Calculated properties

| formula | symmetry | system | functional | remark | result | observed |
|---|---|---|---|---|---|---|
| CrMoMn2Rh12 | I4/mmm | - | DFT-r2SCAN | - | volume 14 Å³/atom | - |
| NiN4H6O4 | C2/m | pressure: 6 GPa | DFT (LDA) | - | calculated smallest direct gap 1.209 eV | - |
| silver chromium thiophosphate | P2/c | [001] axis strained uniaxially by +1.2% | r²SCAN+rVV10 | not the ground state | longest distance from Cr to its first shell of neighbours 2.455 Å; mean transverse strain -0.265 % | - |
| LaScH2I4 | C2/m | - | r²SCAN+D3(BJ) | - | formation energy -1.5 eV/atom | - |
| Mg2SnCdTe4 | C2/m | - | DFT-r2SCAN | - | formation energy -0.6 eV/atom | - |
| SrGaSiH | P3m1 | +2.4% (10-10) biaxial strain | GW (G₀W₀@HSE06) | - | calculated smallest direct gap 1.726 eV | - |
| MgTl2SiTeSe3 | Cm | - | AK13 | - | onset of strong absorption (10 per μm) 3.008 eV; reflectance at 589 nm 23.90 %; refractive index at 589 nm 2.911; extinction coefficient at 589 nm 0.072; refractive index at 193 nm 1.937; extinction coefficient at 193 nm 2.067 | - |
| GaAl3SbAs3 | P3m1 | - | DFT-r2SCAN | - | shear modulus (Hill average) 40.40 GPa; Young's modulus (Hill average) 101.2 GPa; elastic constant C11 126.5 GPa; elastic constant C12 43.40 GPa; elastic constant C13 30.73 GPa | - |
| Ge3Sn8C | P3m1 | - | MACE-MPA-0 (machine-learned potential) | - | shear modulus (Hill average) 13.46 GPa; Young's modulus (Hill average) 36.61 GPa; elastic constant C11 63.54 GPa; elastic constant C12 35.02 GPa; elastic constant C13 29.56 GPa; elastic constant C33 75.76 GPa | - |
| W2PtAl3 | R-3m | - | EAM (force field) | doubtful: it relaxed to a cell whose proportions differ from the given one's by over 8% | volume 16 Å³/atom | - |
| AuInS2 | P42/m | +0.5% biaxial strain in the (001) plane | MGGAC | - | calculated smallest direct gap 3.860 eV | - |
| GaSeBr7 | Pc | [100] axis strained uniaxially by -1% | SevenNet-l3i5+D3(BJ) (machine-learned potential) | - | volume 34 Å³/atom | unstrained GaSeBr7 (Pc): volume 33.69 Å³/atom (208 K, diffraction) |
| SrYF5 | Immm | - | DFT-HSE06 | - | density 3.236 g/cm³; mean distance to the nearest neighbour 2.187 Å; lattice constant a 4.295 Å; lattice constant b 7.220 Å; lattice constant c 8.985 Å; mean distance from the Y site to its 6 nearest neighbours 2.160 Å | - |
| CuCr2Se4 | Fd-3m | -2.25% uniaxial strain along [111], other dimensions held | DFT-PBEsol | - | density of states within about 0.4 eV of the Fermi level 0.340 states/eV per atom; spin polarisation near the Fermi level 66.81 %; largest spin moment on one atom 2.734 μB; energy relative to the unstrained cell 4.216 meV/atom; uniaxial stress, positive in tension -3.073 GPa | unstrained CuCr2Se4 (Fd-3m): ordered moment 2.81 μB (for Cr, neutron diffraction) |
| AuBiS2 | R-3m | - | DFT-PBEsol | - | formation energy -0.1 eV/atom | - |
| Ti5Cu4Pt | P4/mmm | - | r²SCAN+rVV10 | - | volume 15 Å³/atom | - |